DFT results

r²SCAN+D3(BJ) run on Se₄O₉ (No. 148), under biaxial strain of -3% in the (0001) plane finished: volume = 12.0 Å³/atom
r2SCAN meta-GGA run on CaCu2SiS4 (I-42m) finished: volume = 19.6 Å³/atom
HSE06 hybrid DFT run on CsCl-type rubidium hydride finished: theoretical band gap = 3.28 eV; vs measured: RbH (Fm-3m): optical gap = 4.91 eV (at an unstated temperature, by optical transmission)
GGA-PBEsol run on kesterite ZnAg₂SiS₄ finished: lowest optical phonon at the zone centre (negative if imaginary) = 32.31 cm⁻¹, mean electronic relative permittivity = 6.934, long-wavelength refractive index (mean over directions) = 2.633, birefringence (extraordinary less ordinary index) = -0.070
r²SCAN+D3(BJ) run on Ga2In2Te5Se (Cm) finished: volume = 31.0 Å³/atom
HSE06 hybrid DFT run on PbSnGeTe₃ (No. 9) finished: theoretical band gap = 0.90 eV
r2SCAN meta-GGA run on ZrTi₄S₅Se₅ (No. 156) (remark: doubtful: it includes the strain energy of another functional's geometry) finished: formation energy = -1.45 eV/atom
GGA-PBEsol run on Mo₂ZnMgN₄ (No. 164) finished: mean electron effective mass = 0.68 m_e
PBEsol+SOC run on Zn₅Sc (No. 216), in the ScCu₅ lattice finished: density of states within about 0.2 eV of the Fermi level = 0.370 states/eV per atom
PET-OMAD-S (machine-learned potential) run on SnSi5C6 (Pmm2) finished: shear modulus (Hill average) = 147.8 GPa, Young's modulus (Hill average) = 354.5 GPa, Poisson's ratio (Hill average) = 0.199, Vickers hardness (empirical estimate) = 22.32 GPa, longitudinal speed of sound in a polycrystal = 9.782 km/s, transverse speed of sound in a polycrystal = 5.995 km/s
DFT-LDA run on VYS₄ (No. 141) finished: mean electron effective mass = 0.45 m_e
HISS+SOC run on AuKBr₂ (No. 194) finished: volume = 45.2 Å³/atom
GGA-PBEsol run on Al4Si (I4/m) finished: phonon-limited resistivity at 300 K = 5.5 μΩ cm
MACE-MPA-0 (machine-learned potential) run on PdTiSi (No. 189) finished: lowest optical phonon at the zone centre (negative if imaginary) = 104.2 cm⁻¹
HSE06 hybrid DFT run on FrInSe2 (R-3m) finished: formation energy = -0.87 eV/atom
DFT-LDA run on MgTe (F-43m), +2.4% biaxial strain in the (001) plane, other dimensions held finished: energy relative to the unstrained cell = 8.888 meV/atom, mean in-plane stress, positive in tension = 1.808 GPa
GGA-PBEsol run on RhPtHf₄ (No. 123) finished: formation energy = -0.67 eV/atom
evGW0@r²SCAN run on lithium aluminate (No. 141) finished: theoretical band gap = 9.57 eV
GGA-PBEsol run on W5Ti3 (P-4m2) finished: elastic constant C44 = 66.51 GPa, Poisson's ratio (Hill average) = 0.338, longitudinal speed of sound in a polycrystal = 5.001 km/s, transverse speed of sound in a polycrystal = 2.472 km/s, elastic Debye temperature = 328.9 K
PET-OMAD-S (machine-learned potential) run on rhombohedral barium titanate, pressurized to 4 GPa finished: elastic constant C44 = 51.75 GPa, Poisson's ratio (Hill average) = 0.286, longitudinal speed of sound in a polycrystal = 6.047 km/s, transverse speed of sound in a polycrystal = 3.313 km/s, elastic Debye temperature = 475.3 K; vs measured: BaTiO3 (P4mm) at ambient pressure: Poisson's ratio = 0.3 (ceramic, poled, 5.55 g/cm3), longitudinal speed of sound = 5.65 km/s (293 K, sample density 5.5 g/cm3), transverse speed of sound = 2.9 km/s
GGA-PBEsol run on zinc pyrophosphate (No. 15) (remark: without LO-TO splitting) finished: highest zone-center phonon frequency = 1191 cm-1
HSE06 hybrid DFT run on Fe₂SiGe (No. 123) (remark: without LO-TO splitting) finished: highest zone-center phonon frequency = 363 cm-1
optPBE-vdW run on SrMg2H6 (P-31m), -0.75% biaxial strain in the (11-20) plane finished: lowest optical phonon at the zone centre (negative if imaginary) = 112.5 cm⁻¹
HISS run on MoW₃S₅Se₃ (No. 156) finished: theoretical band gap = 1.11 eV
GGA-PBEsol run on antiperovskite Ca3PbO (Pm-3m) finished: volume = 22.1 Å³/atom; vs measured: volume = 22.77 Å³/atom (diffraction)
HISS+SOC run on BaCu2Se2 (P-3m1) finished: theoretical band gap = 2.05 eV; vs measured: BaCu2Se2 (Pnma): band gap = 1.63 eV (diffuse reflectance)
MVS run on chalcopyrite CuGaTe2 (I-42d), +0.75% uniaxial strain along [001] finished: theoretical smallest direct gap = 1.665 eV; vs measured: unstrained CuGaTe2 (chalcopyrite, I-42d): band gap = 1.23 eV
r2SCAN meta-GGA run on AlNiSrGe₂ (No. 107) finished: resistivity times mean free path, ρλ (along c) = 15.56 10⁻¹⁶ Ω m²
PET-MAD-S 1.6 (machine-learned potential) run on TiSiC₂ (No. 31) finished: bulk modulus = 177 GPa
PET-OMAD-S (machine-learned potential) run on Ge₅Si (No. 119) finished: volume = 22.2 Å³/atom
DFT-LDA run on BiYSr₂O₆ (No. 12) finished: formation energy = -2.92 eV/atom
GGA-PBEsol run on InTa₃ (No. 123), under uniaxial strain of +1.6% in the [001] direction finished: volume = 18.5 Å³/atom